| Compound | Space group | measured | Method | Remark | Highest zone-center phonon [cm⁻¹] |
|---|---|---|---|---|---|
| Cu<sub>2</sub>InAlSeS<sub>3</sub> | P1, triclinic | - | DFT (r2SCAN) | without LO-TO splitting | 422 |
| Y<sub>3</sub>AgO<sub>6</sub> | P-1, triclinic | - | DFT (r2SCAN) | without LO-TO splitting | 617 |
| SrB<sub>2</sub>S<sub>4</sub> | P2<sub>1</sub>/c, monoclinic | - | DFT (r2SCAN) | without LO-TO splitting | 777 |
| In<sub>3</sub>CrF<sub>6</sub> | Fm-3m, cubic | - | r2SCAN+U | has imaginary modes; without LO-TO splitting | 507 |
| Ba<sub>2</sub>ScAlO<sub>5</sub> | Cm, monoclinic | - | DFT (r2SCAN) | has imaginary modes; without LO-TO splitting | 823 |
| huntite-type yttrium gallium borate | - | highest zone-centre phonon = 1330 cm⁻¹ (powder, IR absorption in KBr) | DFT (r2SCAN) | without LO-TO splitting | 1325 |
| MgCrO4 | Cmcm | - | DFT (r2SCAN) | without LO-TO splitting | 1015 |
| leiteite (zinc metaarsenite) | - | highest zone-centre phonon = 807 cm⁻¹ (monoclinic leiteite, single crystal, polarised Raman microscopy) | r2SCAN+rVV10 | without LO-TO splitting | 803 |
| La<sub>7</sub>Ni<sub>3</sub> | P6<sub>3</sub>mc, hexagonal | - | DFT (r2SCAN) | without LO-TO splitting | 135 |
| BaSrNi<sub>2</sub>O<sub>6</sub> | P-6m2, hexagonal | - | r2SCAN+U | has imaginary modes; without LO-TO splitting | 664 |
| AgPdF<sub>4</sub> | C2/m, monoclinic | - | DFT (r2SCAN) | without LO-TO splitting | 523 |
| CaZnSi2N4 | I-4 | - | DFT (r2SCAN) | without LO-TO splitting | 912 |
| Ag<sub>2</sub>MgTiSe<sub>4</sub> | I-4, tetragonal | - | r2SCAN+rVV10 | without LO-TO splitting | 326 |
| YVS<sub>3</sub> | Pnma, orthorhombic | - | DFT (r2SCAN) | without LO-TO splitting | 345 |
| VNICl3 | P-1 | - | r2SCAN+U+rVV10 | without LO-TO splitting | 1059 |
| MoNi<sub>4</sub> | I4/m, tetragonal | - | DFT (r2SCAN) | without LO-TO splitting | 261 |
| double perovskite La<sub>2</sub>NiTiO<sub>6</sub> | - | - | r2SCAN+U | without LO-TO splitting | 710 |
| Mg2InVN4 | Pmn21 | - | DFT (r2SCAN) | without LO-TO splitting | 816 |
| hexagonal gadolinium trihydroxide | - | Gd(OH)3 (P63/m): highest zone-centre phonon = 3615 cm⁻¹ (nanostructure, FTIR) | DFT (r2SCAN) | without LO-TO splitting | 3797 |
| FeSnOS | P4/nmm, tetragonal | - | r2SCAN+U | has imaginary modes; without LO-TO splitting | 536 |
| Cd<sub>3</sub>Te<sub>2</sub>Se | Cc, monoclinic | - | r2SCAN+rVV10 | without LO-TO splitting | 181 |
| BaBiPtO<sub>6</sub> | P312, trigonal | - | DFT (r2SCAN) | without LO-TO splitting | 636 |
| LiCrAs2O7 | C2 | - | r2SCAN+U | has imaginary modes; without LO-TO splitting | 940 |
| Ga<sub>2</sub>Se<sub>2</sub>S | Cc, monoclinic | - | DFT (r2SCAN) | without LO-TO splitting | 333 |